First-principles data

BaMoP2O8 (space group C2/m) by DFT (PBEsol) -> volume 14.3 Å³/atom; vs experiment: volume = 14.06 Å³/atom (diffraction)
tetragonal ordered Ga₀.₈₇₅Al₀.₁₂₅P (space group No. 115), -1.2% biaxial strain parallel to (001) by MACE-MPA-0 (machine-learned potential) -> volume 20.6 Å³/atom